Q: What does PET-MAD-S 1.6 (machine-learned potential) give for Mg5In in P-62m (+1.6% biaxial strain in the (0001) plane)?
A: The volume per atom is 23 Å³/atom.

Task: estimate the PBE result for BaCu3Ga4 in P4/mmm (+0.5% biaxial strain in the (001) plane).
Answer: volume per atom 19 Å³/atom

Q: What does PBEsol give for YIn3N4 in No. 221?
A: The volume per atom is 13 Å³/atom.

Measurements on Ru (P63/mmc) find a volume of 13.57 Å³/atom (diffraction).
Q: What does PBEsol give for face-centered cubic ruthenium?
A: The volume per atom is 14 Å³/atom.

Task: estimate the LDA result for Cd2HgS2Se in No. 8.
Answer: volume per atom 25 Å³/atom

Task: estimate the EAM (force field) result for TiW in Pm-3m.
Answer: volume per atom 17 Å³/atom

Q: What does PBEsol give for YSc4GaN6 in P4mm (+2% uniaxial strain along [001])?
A: The volume per atom is 12 Å³/atom.

Task: estimate the r2SCAN result for ordered Ta0.5Nb0.5W in No. 216.
Answer: volume per atom 17 Å³/atom

Task: estimate the SevenNet-l3i5 (machine-learned potential) result for Ti3Co3GeSi2 in No. 189 (external pressure of 12 GPa).
Answer: volume per atom 12 Å³/atom

Experiment gives unstrained Ge (Fd-3m) a volume of 22.63 Å³/atom (298 K, diffraction).
Q: What does r2SCAN give for hexagonal-diamond germanium in No. 194 (-0.75% (0001) biaxial strain)?
A: The volume per atom is 23 Å³/atom.

Task: estimate the CHGNet 0.3.0 (machine-learned potential) result for EuZn2Ge2 in No. 129.
Answer: volume per atom 20 Å³/atom

Task: estimate the SevenNet-0 (machine-learned potential) result for Li6In5Al in P3m1.
Answer: volume per atom 20 Å³/atom